| formula | symmetry | system | observed | functional | calculated energy gap [eV] |
|---|---|---|---|---|---|
| ZnCdS₂ | P4̄m2 | - | - | HSE06 hybrid DFT | 2.1 |
| CuPt-ordered GaAlAs₂ | - | - | - | HSE06 hybrid DFT | 1.7 |
| MgMn2S4 | Fd-3m | - | - | DFT-LDA | 0.0 |
| Ge₂Si | C2/m | +1% biaxial strain in (001), no Poisson relaxation | - | GW (G₀W₀@PBEsol) | 0.8 |
| AlInZnO₄ | Imma | -4.5% strain applied along the [010] axis | - | DFT-LDA | 2.2 |
| beta-SnSe | Cmcm | - | SnSe (Pnma): band gap = 0.9 eV (approximate) | HSE06@PBE | 0.5 |
| SnSiS₂Se₂ | - | freestanding sheet, biaxial strain ε∥ = +6% | - | r2SCAN+D3(BJ) | 0.7 |
| ZrO2 | P42/nmc | - | band gap = 5.78 eV (tetragonal, direct) | HSEsol | 5.7 |
| Tl₂ClI | - | freestanding sheet, biaxial strain ε∥ = +6% | - | GGA-PBEsol | 2.6 |
| Zr₂CN | R3̄m | - | - | PBE+SOC | 0.0 |
| cubic MgRbF₃ | - | - | - | HSE06 hybrid DFT | 9.5 |
| Ba2RuSnO6 | P4/mmm | - | - | HSEsol | 0.0 |
| PbSTe | - | sheet, on the lattice of SnSTe | - | HSE06 hybrid DFT | 0.0 |
| ScAlN2 | P3m1 | +2.4% uniaxial strain along [11-20] | - | vdW-DF2 | 3.1 |
| Ta4WVC6 | P3m1 | -1.2% biaxial strain in the (0001) plane | - | GGA-PBE | 0.0 |
| Ga₃InTe₄ | P3m1 | - | - | HSE06@PBE | 0.7 |
| MoWS₄ | P6̄m2 | - | MoWS4 (alloy, P63/mmc): band gap = 1.4 eV (photoluminescence at ambient conditions) | HSE06@PBE | 1.4 |
| Al₂Ga₂NP₃ | P1 | - | - | HSE06+D3(BJ) | 1.8 |
| Cd₂SSe | P3m1 | - | - | GW (G₀W₀@PBEsol) | 1.4 |
| AgNiCu₂ | F4̄3m | - | - | GGA-PBEsol | 0.0 |
| lithium niobite (NbLiO₂) | - | - | - | HSEsol | 2.4 |
| Sc₂YN₃ | P3̄m1 | - | - | r2SCAN meta-GGA | 0.4 |
| Co₆LiB₄ | P6̄m2 | in the unit cell of LiCo₆P₄ | - | rSCAN | 0.0 |
| MoVC | P3m1 | - | MoVC (hexagonal): band gap = 0 eV (a metal, no gap) | r2SCAN meta-GGA | 0.0 |
| SnHfPb₂O₆ | I4/m | - | - | r2SCAN+rVV10 | 2.8 |
| GeSiO₄ | C2 | C2 ordering, 75% unlike pairs | - | optB86b-vdW | 4.1 |
| PbAg₂Ba | R3̄m | in the unit cell of BaAg₂Ga | - | GGA-PBEsol | 0.0 |
| tetragonal InTe | - | - | band gap = 0.4 eV (tetragonal TlSe-type, 77 K, scanning tunnelling spectroscopy) | revPBE | 0.3 |
| Mo2SeTe3 | Pm | - | - | r2SCAN+D3(BJ) | 0.0 |
| Mo₂SSe₃ | P3̄m1 | +1.5% biaxial strain in (0001), no Poisson relaxation | - | HSE06@PBE | 1.0 |
| Co2PtPdSi2 | P-4m2 | +4.5% uniaxial strain along [001] | - | WC | 0.0 |
| AgCuAl | C2/m | -1.5% biaxial strain in the (001) plane | - | r2SCAN meta-GGA | 0.0 |